Simulation summary

ordered Mo0.5W0.5S2 (C2/m), ε_biax = +0.5% in the (100) plane; PBE+D3(BJ); V/N: 17.5 A^3/atom
Al2LuLaO6 (P-3m1), ε_biax = +1.5% in the (11-20) plane; PBE+D3(BJ); calculated band gap: 3.30 eV
ordered In0.5Al0.5P (P-4m2), +1% biaxial strain parallel to (001), zero out-of-plane strain; GLLB-SC; calculated band gap: 2.65 eV [experiment: In0.5Al0.5P (zincblende random alloy, F-43m): smallest direct gap = 2.6 eV (film, low-temperature optical absorption)]
Zn2Te3O8 (C2/c), +3% biaxial strain in the (001) plane, other dimensions held; LAK; harmonic average of the effective mass of holes over crystal directions: 2.187 mₑ
Mg4ZnO5 (I4/m), +2% biaxial strain in the (001) plane; rigid-ion Morse (force field); E_strained − E_unstrained: 7.064 meV atom⁻¹; mean biaxial stress (tension positive): 5.694 GPa
SnHfO4 (Cmmm), ε_biax = +1% in the (001) plane; DFT-PBE; E_strained − E_unstrained: 2.255 meV atom⁻¹; mean biaxial stress (tension positive): 3.112 GPa
PtSnTe4, two-dimensional structure; DFT (LDA) (remark: doubtful: the gap is so narrow that the bands may be crossed or inverted); calculated band gap: 0.03 eV
ordered Sn0.5Ge0.5S0.5Se0.5, two-dimensional structure, isotropic in-plane strain of +1%; HSEsol (remark: doubtful); EA: 3.67 eV
Fe2Sr3O5Cl2 (I4/mmm); PBE+D3(BJ); formation enthalpy: -2.25 eV atom⁻¹
hexagonal-diamond germanium; DFT-PBEsol; V/N: 22.8 A^3/atom [experiment: Ge (Fd-3m): volume = 22.64 Å³/atom (298 K, diffraction)]
GaAlN2 (P3m1); PET-OMat-S (machine-learned potential) (remark: without LO-TO splitting); highest-frequency Γ mode without LO–TO splitting: 686 cm-1
CuKH2O2 (C2), external pressure of 10 GPa; PBE+D3(BJ) (remark: doubtful); harmonic average of the effective mass of holes over crystal directions: 2.692 mₑ